First-principles data

Compound & Symmetry & Case & Theory & Remark & Volume [Å³/atom] & experiment \\
\hline
Mg$_2$Zn$_3$SSe$_4$ & R3m & - & DFT-PBEsol & - & 23.1 & - \\
Ag5InO4 & P2/m & - & r2SCAN+rVV10 & - & 13.6 & - \\
BaRhO6I & P312 & - & r2SCAN+D3(BJ) & - & 15.2 & - \\
ScCoIr2B2 & Cccm & +1% biaxial strain in the (010) plane & HSE03 & - & 12.1 & - \\
Ca2ZrSnN4 & P2/m & at 6 GPa & DFT-PBEsol & - & 12.6 & - \\
Mg$_2$Sc$_2$Au$_4$B & I4/mmm & - & DFT-r2SCAN & - & 17.7 & - \\
InGa$_3$P$_4$ & Pmm2 & - & DFT-r2SCAN & - & 21.5 & - \\
Be3MgSeTe3 & R3m & -1.6% uniaxial strain along [0001] & DFT-PBEsol & - & 22.9 & - \\
skippenite (Bi$_2$Se$_2$Te) & - & under an applied pressure of 1.5 GPa & GFN1-xTB (tight binding) & - & 26.5 & Bi2Se2Te (R-3m) at ambient pressure: volume = 29.43 Å³/atom (diffraction) \\
KNaSe & F$\bar{4}$3m & - & DFT (LDA) & - & 29.9 & KNaSe (Pnma): volume = 28.00 Å³/atom (diffraction) \\
RhPdZnAl & P4mm & under an applied pressure of 12 GPa & MACE-MPA-0 (machine-learned potential) & - & 13.1 & - \\
PdSnIn$_2$ & Cmmm & - & DFT (LDA) & doubtful: it relaxed to a cell whose proportions differ from the given one's by over 8% & 23.1 & - \\